DFT results

Q: What does MACE-MPA-0 (machine-learned potential) give for B2 PdCu (Pm-3m)?
A: The formation energy from the elements is -0.13 eV/atom.
Experimentally, it has a formation enthalpy of -25.3 kJ/mol.

Q: What does MACE-MPA-0 (machine-learned potential) give for LaAgSTe (P21/c)?
A: The formation energy from the elements is -1.29 eV/atom.

Q: What does PET-OMAD-S (machine-learned potential) give for Cd4S2SeTe (Cmmm)?
A: The formation energy from the elements is -0.40 eV/atom.

Q: What does GGA-PBEsol give for TiSiO4 (C2)?
A: The formation energy from the elements is -2.96 eV/atom.